Computed values

Crystal, Space group, System, measured, Method, Remark, Result
cubic barium zirconate, Pm-3m, +2% biaxial strain in the (110) plane, unstrained BaZrO3 (Pm-3m): volume 14.73 Å³/atom (diffraction), MACE-MPA-0+D3(BJ) (machine-learned potential), -, cell volume per atom 15.6 Å^3/atom
rock salt indium nitride, Fm-3m, -1.5% biaxial strain in the (001) plane, -, SevenNet-0 (machine-learned potential), -, frequency of the lowest Γ-point optical mode (negative values denote imaginary frequencies) 158.1 1/cm
orthorhombic Hf3NbO8, C222, +1.6% uniaxial strain along [100], -, PET-MAD-S 1.6 (machine-learned potential), -, "total energy per atom referenced to zero strain 1.446 meV atom⁻¹; uniaxial stress (+ tensile, − compressive) 2.122 GPa"
monoclinic TiZr2GeO8, Cm, +2% biaxial strain in the (100) plane, -, rigid-ion Morse (force field), -, total energy per atom referenced to zero strain 9.019 meV atom⁻¹; avg. in-plane stress (+ = tension) 5.284 GPa
trigonal Bi2MnCrYb, P3m1, +2% biaxial strain in the (0001) plane, -, PET-OMat-S (machine-learned potential), doubtful: it relaxed to a cell whose proportions differ from the given one's by over 8%, total energy per atom referenced to zero strain 2.980 meV atom⁻¹; avg. in-plane stress (+ = tension) 0.812 GPa
LaY2ScO6, R3, -, -, MACE-MPA-0 (machine-learned potential), -, K0 129 GPa
HgO, P3221, "+1.5% uniaxial strain along [1-100], other dimensions held", unstrained HgO (Pnma): refractive index 2.5 (293 K), PBE+D3(BJ), -, frequency of the lowest Γ-point optical mode (negative values denote imaginary frequencies) 35.58 1/cm; mean electronic dielectric constant ε∞ 6.022; polarization-averaged long-wavelength refractive index 2.454
BaMnZn2, P4/mmm, no spin, -, LAK, doubtful: it includes the strain energy of another functional's geometry, E − EFM (FM-initialized reference) 2710 meV per Mn atom
tetragonal ZrCaO2S, P4/mmm, -, -, DFT (PBEsol), -, cell volume per atom 17.1 Å^3/atom
Fe5CdO8, F-43m, -, -, WC, doubtful: it includes the strain energy of another functional's geometry, formation energy per atom -1.19 eV atom⁻¹
SbFeO2F2, C2/c, at 2 GPa, "SbFeO2F2 (C2/c): a = 11.913, b = 4.96, c = 5.5 Å (single crystal, 293 K, single-crystal X-ray diffraction, on the paper's own axes)", r2SCAN meta-GGA, -, cell parameter a 11.81 Å; b lattice parameter 4.922 Å; cell parameter along the c axis 5.432 Å; mass density 5.378 g/cc; mean nearest-neighbour distance 1.957 Å; shortest Sb–neighbor distance in the first coordination shell 2.002 Å
Pd2CuPb, P-6m2, at 4 GPa, -, DFT-LDA, -, cell volume per atom 16.1 Å^3/atom
α-sodium azide, -, -, -, PET-OMat-S (machine-learned potential), -, cell volume per atom 15.1 Å^3/atom
rhombohedral PbTa2O6 (lead metatantalate), R3, -, -, WC, -, computed energy gap 2.96 eV
rhombohedral AlIn2ScO6, R3, +1% uniaxial strain along [0001], -, DFT (PBEsol), -, "total energy per atom referenced to zero strain 0.585 meV atom⁻¹; uniaxial stress (+ tensile, − compressive) 1.993 GPa"
trigonal MoW3Se5Te3, P3m1, -, -, GLLB-SC, -, computed Eg (direct) 0.802 eV
Ti2CN, P4/mmm, at 2 GPa, -, LAK, -, cell volume per atom 10.0 Å^3/atom
cubic HfN (hafnium nitride), Fm-3m, on the lattice of TiN, -, r2SCAN meta-GGA, -, electronic density of states near the Fermi level (within about 0.2 eV) 0.238 states/eV per atom; mean carrier speed at the Fermi energy 13.20 10⁵ m/s
tetragonal ZnCdTe2, P-4m2, -, -, PET-OMAD-S (machine-learned potential), -, formation energy per atom -0.38 eV atom⁻¹
hexagonal GaPtMn, P6_3/mmc, spins alternating (10-10) planes, -, DFT (PBE), -, computed energy gap 0.00 eV
cubic Ti2CaBaO6, Fm-3m, +1.5% biaxial strain in the (111) plane, -, optB88-vdW, -, computed energy gap 1.71 eV
trigonal AlGaN2, P3m1, -, -, DFT (PBEsol), -, mass density 4.743 g/cc; mean nearest-neighbour distance 1.910 Å; cell parameter a 3.147 Å; cell parameter along the c axis 15.28 Å; average of the 4 shortest interatomic distances from the N site 1.922 Å
Pt (platinum), -, -, "density 21450 kg/m³ (cubic, 293 K), a = 3.923 Å (fcc, 298 K, X-ray diffraction)", DFT (PBE), -, mass density 20.81 g/cc; mean nearest-neighbour distance 2.803 Å; cell parameter a 3.964 Å; average of the 12 shortest interatomic distances from the Pt site 2.803 Å
orthorhombic TiPN3, Amm2, -, -, PET-MAD-S 1.6 (machine-learned potential), -, cell volume per atom 12.9 Å^3/atom